Simulation summary

CuRuSc₂ in P4/mmm, No. 123
functional: DFT-LDA
average volume per atom: 15.6 A^3/atom

InGa4P2As3 in R3m, at 1 GPa
functional: GFN1-xTB (tight binding)
average volume per atom: 23.3 A^3/atom

F₂SeTeY₂ in C2/m, No. 12
functional: DFT-LDA
average volume per atom: 21.3 A^3/atom

Cu₄PdY in R3m, No. 160
functional: HSE06 hybrid DFT
average volume per atom: 15.3 A^3/atom

Al₃As₄B in R3m, No. 160
functional: GFN1-xTB (tight binding)
average volume per atom: 19.5 A^3/atom

TiSnO4 in I-4m2
functional: PET-OMAD-S+D3(BJ) (machine-learned potential)
average volume per atom: 12.5 A^3/atom

CuO₄Zn₃ in Pm3̄m, No. 221
functional: r2SCAN+D3(BJ)
average volume per atom: 9.5 A^3/atom

ILaPt in P3̄m1, No. 164
functional: rVV10
average volume per atom: 33.2 A^3/atom

Hf₂MoN₄Ti in P2/m, No. 10
functional: HSE06 hybrid DFT
average volume per atom: 10.6 A^3/atom

Br₆Na₂Zr in Fm3̄m, No. 225
functional: DFT (PBEsol)
average volume per atom: 30.9 A^3/atom

MgO₂Zn in R3m, No. 160, -1% isotropic strain within the (0001) plane
functional: DFT-LDA
average volume per atom: 11.3 A^3/atom

NaSnCl₃ (sodium trichlorostannate) in R3c, No. 161
functional: PET-MAD-S 1.6 (machine-learned potential)
average volume per atom: 30.3 A^3/atom

RhPt5 in C2/m, +1.2% uniaxial strain along [100]
functional: r2SCAN meta-GGA
average volume per atom: 15.1 A^3/atom

argutite (germanium(IV) oxide), [110] axis strained uniaxially by -2%
functional: DFT (PBEsol)
average volume per atom: 9.3 A^3/atom
experiment: unstrained GeO2 (P42/mnm): volume 9.26 Å³/atom (diffraction)

C₃Si₁₁ in R3m, No. 160
functional: r2SCAN meta-GGA
average volume per atom: 15.6 A^3/atom

N₂RbV in Fd3̄m, No. 227
functional: DFT (PBEsol)
average volume per atom: 17.4 A^3/atom

Al₂LiNaS₄ in I4̄, No. 82
functional: DFT (PBEsol)
average volume per atom: 21.1 A^3/atom

Cd6S2SeTe3 in P3m1
functional: DFT (PBEsol)
average volume per atom: 29.8 A^3/atom

CaGe₂IrRu in I4̄m2, No. 119
functional: optB86b-vdW
average volume per atom: 18.2 A^3/atom

CaMnO₈S₂ in C2/m, No. 12
functional: HSE06 hybrid DFT
average volume per atom: 13.2 A^3/atom

CsRbO2Cl in Cm
functional: DFT (PBEsol)
average volume per atom: 28.4 A^3/atom

As₂Ga₃InP₂ in P3m1, No. 156, external pressure of 2 GPa
functional: PET-OMAD-S (machine-learned potential)
average volume per atom: 22.1 A^3/atom

wurtzite lanthanum mononitride
functional: PET-MAD-S 1.6 (machine-learned potential)
remark: doubtful: it relaxed to a cell whose proportions differ from the given one's by over 8%
average volume per atom: 20.8 A^3/atom
experiment: LaN (Fm-3m): volume 18.30 Å³/atom (diffraction)

cristobalite-type aluminium orthophosphate in I4̄, No. 82, [100] axis strained uniaxially by +1.5%
functional: DFT (PBEsol)
average volume per atom: 16.1 A^3/atom
experiment: unstrained AlPO4 (P3221): volume 12.88 Å³/atom (298 K, diffraction)

BHf₃N in R3m, No. 160
functional: DFT-LDA
average volume per atom: 14.4 A^3/atom

Ba₂CuSe₃ in Immm, No. 71
functional: HSE06 hybrid DFT
average volume per atom: 30.3 A^3/atom

MgSe₂Te₂Zn₃ in P3m1, No. 156, -1.2% isotropic strain within the (0001) plane
functional: r2SCAN+D3(BJ)
average volume per atom: 25.8 A^3/atom

H₂La₂SSe in P3̄m1, No. 164
functional: DFT-LDA
average volume per atom: 17.9 A^3/atom

Au₄BNi₂Ti₂ in I4/mmm, No. 139
functional: HISS
average volume per atom: 15.1 A^3/atom

Al₂CaZn in R3̄m, No. 166
functional: r2SCAN+D3(BJ)+SOC
average volume per atom: 21.5 A^3/atom

CaLaPdZn₂ in Imm2, No. 44, -1.2% isotropic strain within the (100) plane
functional: SevenNet-l3i5 (machine-learned potential)
average volume per atom: 22.7 A^3/atom

HgMgS₂ in R3̄m, No. 166
functional: r2SCAN meta-GGA
average volume per atom: 24.1 A^3/atom